Calculated properties

Task: estimate the HISS result for the Cu<sub>3</sub>Ni<sub>2</sub>Pt(11-20) surface (space group P-6m2) (film thickness 6.4 Å).
Answer: net moment 0.4 μB per atom

Q: What does DFT (PBEsol) give for the (100) surface of La4GaSb (space group C2/c) (12.3 Å film)?
A: The surface energy is 1.1 J/m².

Task: estimate the HSE06 hybrid DFT result for a neutral Ni interstitial in Hf2Ni2Si3 (space group P21/m) (28-atom cell, from the pure elements) (remark: doubtful: it includes the strain energy of another functional's geometry).
Answer: defect formation energy 1.6 eV

Task: estimate the mBEEF result for Ge substituting for As in ordered Hf<sub>0.5</sub>Ti<sub>0.5</sub>As<sub>0.5</sub>P<sub>0.5</sub> (space group P-3m1) (1-in-8 replacement).
Answer: density of states within about 0.4 eV of the Fermi level 0.357 states/eV per atom

Measurements on bulk LaO4V (monoclinic monazite, P21/c) find a band gap of 3.5 eV (powder).
Task: estimate the DFT-LDA result for the LaO<sub>4</sub>V(001) surface (space group I4<sub>1</sub>/a) (film thickness 14.8 Å).
Answer: computed band gap 2.9 eV

Task: estimate the PET-OMat-S (machine-learned potential) result for As substituting for Sb (next to 2 Mo, 3 Sb and 1 V) in MoSb<sub>4</sub>V (space group Cm) (1-in-24 replacement).
Answer: substitution energy -0.4 eV

Task: estimate the HSE06 hybrid DFT result for Mo<sub>2</sub>Nb<sub>3</sub>Si<sub>4</sub>V (space group Amm2).
Answer: energy of formation -0.6 eV per atom

Q: What does DFT (PBEsol) give for the In<sub>3</sub>PtY<sub>4</sub>(110) surface (space group P4/mmm) (film thickness 7.5 Å)?
A: The work function is 3.7 eV.

Task: estimate the HSE06 hybrid DFT result for Cr<sub>2</sub>Nb<sub>5</sub>V (space group C2).
Answer: density of states within about 0.4 eV of the Fermi level 0.679 states/eV per atom and energy of mixing from V3Cr and Nb3Cr in the Immm structure 21.67 meV/atom

Q: What does optB86b-vdW give for the MoTaW<sub>2</sub>(010) surface (space group Imm2) (film thickness 6.7 Å) (remark: doubtful: it includes the strain energy of another functional's geometry)?
A: The surface energy is 3.5 J/m².

Task: estimate the r2SCAN meta-GGA result for the (100) surface of In4GaP5 (space group I-4) (18.3 Å film).
Answer: electron affinity 3.5 eV

Q: What does HSE06 hybrid DFT give for N substituting for O (site 3 of 6) in O<sub>6</sub>Sc<sub>2</sub>VZn (space group P1) (1-in-18 replacement)?
A: The lattice constant a is 5.260 Å, the lattice constant b is 5.244 Å, the lattice constant c is 5.557 Å, the mean distance from the doped site to its 4 nearest neighbours is 2.064 Å and the change in volume per atom is 1.007 %.

Task: estimate the r2SCAN meta-GGA result for C substituting for B (site 6 of 8) in B<sub>8</sub>Co<sub>3</sub>Fe<sub>5</sub> (space group Pmm2) (6.25% C doping) (remark: doubtful).
Answer: density of states within about 0.4 eV of the Fermi level 0.557 states/eV per atom, spin polarisation near the Fermi level -20.76 %, net spin moment of the cell 10.65 μB and largest spin moment on one atom 1.744 μB

Q: What does r²SCAN+rVV10 give for the neutral Co vacancy in Co<sub>2</sub>SrZn<sub>3</sub> (space group P6/mmm) (36 atoms per supercell) (remark: doubtful: the moment doesn't fit the electron count, so bands are partly filled on this k-mesh)?
A: The net spin moment of the cell is 2.198 μB and the largest spin moment on one atom is 1.720 μB.

Q: What does DFT-LDA give for Ni<sub>2</sub>PdPtSi<sub>4</sub> (space group Pm) (remark: doubtful: it includes the strain energy of another functional's geometry)?
A: The energy of formation is -0.6 eV per atom.

Q: What does LAK give for B substituting for C in Al<sub>2</sub>CTa<sub>3</sub> (space group P4<sub>1</sub>32) (1-in-4 replacement)?
A: The computed gap between filled and empty levels is 0.000 eV.

Q: What does DFT (PBEsol) give for the (100) surface of Hg2ZnSTe2 (space group I-4m2) (6.5 Å film)?
A: The computed smallest direct gap is 0.743 eV.

Experiment gives P2SnZn (I-42d) a band gap of 1.66 eV (298 K, direct).
Task: estimate the HSE06 hybrid DFT result for chalcopyrite P<sub>2</sub>SnZn.
Answer: computed widest gap near the Fermi level 1.721 eV and computed gap between filled and empty levels 1.721 eV

Q: What does WC give for the ordered Na<sub>0.8</sub>Li<sub>0.2</sub>I(001) surface (space group Immm) (film thickness 11.2 Å)?
A: The electron affinity is 2.1 eV.

Measurements on Au4Ba3Mg4 (Immm) find a = 4.479, b = 8.431, c = 15.642 Å (single crystal, single-crystal X-ray diffraction, on the paper's own axes).
Task: estimate the r2SCAN meta-GGA result for Au<sub>4</sub>Ba<sub>3</sub>Mg<sub>4</sub> (space group Immm).
Answer: lattice constant a 4.447 Å, lattice constant b 8.495 Å, lattice constant c 15.77 Å, density 7.231 g/cm³, mean distance to the nearest neighbour 2.987 Å and mean distance from Mg to its 10 nearest neighbours 3.224 Å

Q: What does r2SCAN meta-GGA give for V3C2 (space group R-3c)?
A: The volume is 10 Å³ per atom.

Task: estimate the HSE12s result for the Cu<sub>4</sub>Ge<sub>4</sub>Ta<sub>5</sub>(101) surface (space group I4/m) (film thickness 3.4 Å).
Answer: work function 4.3 eV

Task: estimate the PBEsol+DMFT result for Sb substituting for Bi in BaBi<sub>2</sub>Mn<sub>2</sub> (space group I4/mmm) (1-in-10 replacement) (remark: not the ground state).
Answer: largest lasting moment of a d shell in the paramagnet 3.943 μB and largest instantaneous moment of a d shell 4.017 μB

Task: estimate the HSE06 hybrid DFT result for Bi substituting for Sb in ordered InP<sub>0.5</sub>As<sub>0.25</sub>Sb<sub>0.25</sub> (space group P-4m2) (1-in-4 replacement).
Answer: computed widest gap near the Fermi level 0.326 eV and computed gap between filled and empty levels 0.326 eV

Q: What does HSE06 hybrid DFT give for the ClK<sub>2</sub>N<sub>2</sub>(010) surface (space group C2/m) (film thickness 6.3 Å)?
A: The computed band gap is 0.0 eV.

Q: What does vdW-DF3-opt1 give for the ordered W<sub>0.5</sub>Mo<sub>0.5</sub>Ge<sub>2</sub>(110) surface (space group P4/mmm) (film thickness 7.0 Å)?
A: The work function is 4.6 eV.

Q: What does r2SCAN meta-GGA give for Al substituting for Si in TcSi (space group P213) (1 in 16)?
A: The density of states within about 0.4 eV of the Fermi level is 0.665 states/eV per atom.

Task: estimate the PET-OMAD-S+D3(BJ) (machine-learned potential) result for Te substituting for Sb in ordered In<sub>0.5</sub>Al<sub>0.5</sub>As<sub>0.75</sub>Sb<sub>0.25</sub> (space group P3m1) (1-in-4 replacement).
Answer: substitution energy -0.4 eV

Task: estimate the DFT (PBEsol) result for neutral interstitial Al in AlGaNP (space group Pmn2<sub>1</sub>) (32 atoms per supercell).
Answer: largest shift of a host atom 1.618 Å

Task: estimate the r2SCAN meta-GGA result for the TaTi(100) surface (space group Cmmm) (film thickness 6.9 Å).
Answer: mean distance to the nearest neighbour 2.729 Å and shortest distance between two atoms 2.686 Å

Q: What does HSE06 hybrid DFT give for the ordered Mg<sub>0.4</sub>Zn<sub>0.6</sub>S<sub>0.2</sub>Se<sub>0.8</sub>(100) surface (space group Imm2) (film thickness 8.0 Å)?
A: The mean distance to the nearest neighbour is 2.415 Å, the distance between the film's outermost nuclei is 6.630 Å and the shortest distance between two atoms is 2.296 Å.

Q: What does HSE06 hybrid DFT give for P substituting for Se in a sheet of ordered MoSSe<sub>0.5</sub>Te<sub>0.5</sub> (1-in-6 replacement) (remark: doubtful)?
A: The electron affinity is 4.8 eV.